At the PBE+D3(BJ) level, hexagonal Ga1 Se1 Te1 Tl1 (space group P-6m2, #187) shows a computed E_g of 0.00 eV.
In the lab, CrSi2 (C40 hexagonal, P6222) at ambient pressure shows a band gap of 0.35 eV (indirect). According to GW (G0W0@PBE), hexagonal CrSi2 (at 1.5 gigapascals) has a computed E_g of 0.46 eV.
At the r²SCAN+rVV10 level, tetragonal CdCuO2 (cadmium copper oxide) (space group P4/mmm, #123) shows a computed E_g of 0.00 eV.
Experiment gives Si0.5Ge0.5 (alloy, amorphous) an optical gap of 1.43 eV (film, hydrogenated a-Si,Ge:H, about 50 at.% Ge, magnetron sputtered, Tauc plot). At the optB88-vdW level, orthorhombic Ge1 Si1 (space group Pmm2, #25) shows a computed E_g of 0.59 eV.
At the r2SCAN level, YLuSi2O7 (space group C2) (on the lattice of LuInSi2O7) shows a computed E_g of 5.44 eV.
According to HSE06@PBE, trigonal As1 Ga3 P2 (space group P3m1, #156) has a computed E_g of 2.04 eV.
As measured, AgO4I (I41/a) has an optical gap of 1.69 eV (powder, direct, UV-vis diffuse reflectance). At the r²SCAN+rVV10 level, AgO4I (space group I-42m) shows a computed E_g of 0.33 eV.
At the LDA level, CeZrNi4 (space group F-43m) (+3% uniaxial strain along [111]) shows a computed E_g of 0.00 eV.
Measurements on unstrained TiN (rock-salt (B1), Fm-3m) find a band gap of 0 eV (a metal, no gap). At the LDA level, rock-salt TiN (space group Fm-3m) (+0.5% uniaxial strain along [110]) shows a computed E_g of 0.00 eV.
As measured, unstrained AlN (wurtzite, P63mc) has a band gap of 6.2 eV (300 K, direct). According to HSE06@PBE, wurtzite AlN (space group P63mc) (-0.5% biaxial strain in the (0001) plane) has a computed E_g of 5.65 eV.
Experiment gives unstrained MoN (hexagonal, ordered, P63mc) a band gap of 0 eV (a metal, no gap). According to r2SCAN, δ1-MoN ((0001)-plane biaxial strain: +3%) has a computed E_g of 0.00 eV.
At the r2SCAN level, trigonal Hf2ZrO6 (hafnium zirconium oxide) (space group P-3m1, #164) shows a computed E_g of 4.05 eV.
At the HSE06 level, monoclinic Hg3 S2 Te1 (space group C2, #5) ((100)-plane biaxial strain: +1.2%) shows a computed E_g of 1.22 eV.
According to LDA, monoclinic Ge1 Ni2 Si1 (space group P2_1/m, #11) has a computed E_g of 0.00 eV.
At the r²SCAN+rVV10 level, cubic intermetallic YScAuGa (space group P-43m, #215) ((001)-plane biaxial strain: +1.6%) shows a computed E_g of 0.00 eV.
At the PBE level, YRu2P2 (space group I4/mmm) shows a computed E_g of 0.00 eV.
At the PBE level, orthorhombic intermetallic TiW2 (space group Cmmm, #65) (+1.5% equibiaxial strain in (001), other strain components zero) shows a computed E_g of 0.00 eV.
According to PBE, monoclinic NaMnO2 (sodium manganese oxide) (space group C2/m, #12) (with the lattice vectors of NaNiO2) has a computed E_g of 0.50 eV.
According to MS2, Na2KTlF6 (space group Fm-3m) has a computed E_g of 3.69 eV.
At the LDA level, tetragonal Sr3HfTi2O9 (strontium hafnium titanium oxide) (space group P4/mmm, #123) shows a computed E_g of 1.76 eV.
Experimentally, TaNO (P21/c) has a band gap of 2.4 eV. According to HSE06@PBE, β-TaNO (space group P21/c) has a computed E_g of 3.30 eV.
Measurements on LaFe2P2 (I4/mmm) find a band gap of 0 eV (a metal, no gap). According to RPBE, LaFe2P2 (space group I4/mmm) has a computed E_g of 0.00 eV.
At the r2SCAN level, orthorhombic B1 Ga2 P3 (space group Imm2, #44) (at 5 gigapascals) shows a computed E_g of 0.96 eV.
At the PBEsol level, monoclinic Ge1 N8 Si4 Sn1 (space group Pm, #6) ((001)-plane biaxial strain: -3%) shows a computed E_g of 2.84 eV.
According to r2SCAN, CuYCl4 (space group P2/m) has a computed E_g of 1.45 eV.
According to r2SCAN, TaVC2 (space group P63mc) (at 5 GPa) has a computed E_g of 0.00 eV.
Experimentally, CsSnI2Br (phase not stated) has an optical gap of 1.37 eV (Tauc plot). According to PBE0@PBE, CsSnI2Br perovskite (space group P4/mmm, #123) (Pmmm ordered phase) has a computed E_g of 1.28 eV.
According to HSE06@PBE, trigonal S3 Se1 W2 (space group P3m1, #156) has a computed E_g of 1.38 eV.
According to HSE06@PBE, trigonal S1 Se3 W2 (space group P-3m1, #164) (P-3m1 atomic arrangement with 20% mixed pairs) has a computed E_g of 1.07 eV.
As measured, CsCl (Pm-3m) has a band gap of 8.3 eV. According to GW (G0W0@PBE), rock-salt CsCl (space group Fm-3m) has a computed E_g of 7.57 eV.
At the PBEsol level, a two-dimensional crystal of S1 Se3 Sn1 Zr1 shows a computed E_g of 0.00 eV.
Experimentally, unstrained GaN (P63mc) has a band gap of 3.4 eV (bulk). According to WC, cubic GaN (gallium nitride) (space group F-43m, #216) (with the lattice vectors of FeN) has a computed E_g of 3.03 eV.